At the GGA-PBE level, SrCaZr2O6 (P4/mmm) (on the lattice of BaCaZr2O6) shows a mean nearest-neighbour (NN) spacing of 2.254 Å and a mean bond length between the Sr site and its 12 nearest neighbours of 2.968 Å. According to PET-OMAD-S (machine-learned potential), GeSiN2O (P2_1) (+1% uniaxial strain along [010]) has a volume of 13.0 A^3/atom. Experiment gives unstrained BN (hexagonal, P63/mmc) a band gap of 5.96 eV (indirect). At the GW (G0W0@PBE) level, BN (Fmm2) (+4.5% biaxial strain in the (010) plane) shows a calculated energy gap of 4.57 eV. At the GGA-PBEsol level, Pt2CoCu9 (P4/mmm) shows a total magnetic moment per atom of 0.13 μB per atom. At the GGA-PBEsol level, Y2Au2MgSn (P3m1) shows a near-Fermi-level density of states (DOS, window half-width ≈ 0.2 eV) of 0.716 states/eV per atom. At the MACE-MPA-0 (machine-learned potential) level, MgMnSSe (R3m) (remark: not the ground state) shows a frequency of the lowest Γ-point optical mode (negative values denote imaginary frequencies) of 98.32 cm^-1. As measured, SiC (phase not stated) has a formation enthalpy of -15 kcal/mol (298 K). At the DFT-LDA level, 21R-SiC shows a formation energy of -0.26 eV/atom. In experiments on unstrained BiFeO3 (R3c), the volume is 12.40 Å³/atom (10 K, diffraction). According to GGA-PBEsol, BiFeO3 (R3c) (+1.5% biaxial strain in the (0001) plane) (remark: not the ground state) has a volume of 11.7 A^3/atom.